Computed values

HfSiC2 (space group R3m, #160), +2.4% biaxial strain in the (0001) plane | SCAN (remark: doubtful) | hole effective mass mh* harmonically averaged over directions 1.042 m₀
PdK2C2 (space group P-3m1, #164), +0.5% uniaxial strain along [0001] | DFT (PBEsol) (remark: without LO-TO splitting) | highest optical phonon frequency at Γ 1815 cm-1 [experiment: unstrained PdK2C2 (P-3m1): highest zone-centre phonon = 1850 cm⁻¹ (powder, Raman)]
rutile zinc fluoride, at 6 GPa | HSE06@PBE | calculated smallest valence-to-conduction band gap at the same k-point 6.181 eV [experiment: ZnF2 (P42/mnm) at ambient pressure: band gap = 7.0 eV]
TiB2 (space group P6/mmm), on the lattice of MgB2 | r2SCAN meta-GGA | in-plane ρλ product 23.89 10⁻¹⁶ Ω m² | bulk resistivity × MFP, c direction 25.07 10⁻¹⁶ Ω m² | Poisson's ratio (Voigt–Reuss–Hill average) 0.069 | vL (polycrystal) 10.26 km/s | S-wave velocity of the polycrystalline material 6.981 km/s | elastic-constant Debye temperature TD 1068 K [experiment: unstrained TiB2 (P6/mmm): Poisson's ratio = 0.11 (ceramic, hot pressed), longitudinal speed of sound = 11.3 km/s (ceramic, average over several tests, plate impact tests), transverse speed of sound = 7000 m/s (ceramic), Debye temperature = 807 K (calorimetric, low-temperature heat capacity)]
rock-salt calcium oxide | rev-vdW-DF2 | effective mass of electrons 0.55 m₀ [experiment: CaO (phase not stated): electron mass = 0.68 m_e (700 to 800 K, polaron, Hall mobility)]
rock-salt sodium bromide (space group Fm-3m, #225), +2% uniaxial strain along [001] | HSE06@PBE | calculated smallest valence-to-conduction band gap at the same k-point 5.255 eV [experiment: unstrained NaBr (Fm-3m): band gap = 7.1 eV]
Ni2Ga3 (space group P-3m1, #164) | DFT (PBE) | volume per atom 14.2 Å3/atom [experiment: volume = 13.89 Å³/atom (diffraction)]
AlSb (aluminum antimonide) (space group F-43m, #216), -1.5% uniaxial strain along [110] | DFT (PBEsol) | bulk modulus B0 56 GPa [experiment: unstrained AlSb (F-43m): bulk modulus = 59.3 GPa (single crystal, 300 K)]